First-principles data

Calculations on Ti4Si3Pd (P4/mmm) with r2SCAN+SOC yield a theoretical VBM–CBM gap of 0.00 eV.
With r²SCAN, we obtain for ordered Cs$_{0.5}$Rb$_{1.5}$KAs (P3m1) (uniaxial [0001] strain of +2%, laterally clamped) a lowest ω$_{opt}$(Γ) (< 0 if imaginary) of 37.39 cm-1.
With MACE-MPA-0 (machine-learned potential), we obtain for β-MoB ((001) biaxial strain, ε = +1.6%) a lowest ω$_{opt}$(Γ) (< 0 if imaginary) of 151.4 cm-1.
Calculations on ordered Cd$_{0.75}$Zn$_{0.25}$Se (Amm2) (+1.2% shear, axes [010] and [100]) with Stillinger-Weber (force field) (remark: without LO-TO splitting) yield a top zone-centre optical mode of 303 cm-1.
With DD-RSH-CAM, we obtain for hexagonal LiO (P63/mmc) (-0.8% biaxial strain in the (0001) plane) a theoretical VBM–CBM gap of 6.97 eV. In experiments on unstrained LiO (P63/mmc), the optical gap is 3.0 eV (powder, 295 K, UV/Vis diffuse reflectance).
With PET-OMat-S (machine-learned potential), we obtain for AuCu$_{4}$ (I4/m) a formation energy of -0.03 eV/atom.
Calculations on ordered Hf$_{0.5}$Zr$_{0.5}$RuP (P$\bar{4}$m2) with HSE yield a density of electronic states g(E) within roughly 0.2 eV on either side of the Fermi level of 0.870 states/eV per atom.
Calculations on In$_{4}$Sb$_{3}$Bi (P$\bar{4}$3m) ((001) biaxial strain, ε = +4.5%) with GGA-PBEsol yield a lowest ω$_{opt}$(Γ) (< 0 if imaginary) of 31.15 cm-1.
With HSE, we obtain for Ga2CrN3 (C2/m) an effective mass of electrons of 0.36 m₀.
Calculations on MnVFe$_{10}$ (C2/m) with MS-PBEl (remark: doubtful: it includes the strain energy of another functional's geometry) yield a formation energy of -0.03 eV/atom.
With PET-OMAD-S (machine-learned potential), we obtain for WPd$_{3}$ (I4/mmm) (+1% uniaxial deformation along [110]) a strain energy per atom of 1.268 meV/atom and an axial stress under uniaxial loading (tensile positive) of 2.658 GPa.
Calculations on AgAl5 (P-3m1) with DFT-LDA yield an average volume per atom of 15.8 Å³/atom.
Calculations on Ta$_{2}$CrMn$_{2}$Co (C2/m) with HSE yield a density of electronic states g(E) within roughly 0.4 eV on either side of the Fermi level of 0.646 states/eV per atom, a Hill shear modulus of 98.66 GPa, an E$_{VRH}$ of 263.4 GPa, a Γ-point frequency of the computational cell's topmost phonon branch of 355.0 cm-1, a Poisson's ratio ν$_{H}$ in the Hill approximation of 0.335 and a v$_{L}$ (polycrystal) of 5.620 km s⁻¹.
Calculations on ordered CaCu$_{2}$Se$_{0.5}$S$_{1.5}$ (Cm) with HSE yield a theoretical VBM–CBM gap of 2.18 eV.
With r²SCAN, we obtain for Ag$_{2}$ZnGa (I$\bar{4}$m2) a room-temperature resistivity of 13.5 μΩ cm.
Calculations on Ba$_{2}$Ge (Fm$\bar{3}$m) with SCAN (remark: doubtful: the gap is so narrow that the bands may be crossed or inverted) yield a theoretical VBM–CBM gap of 0.14 eV.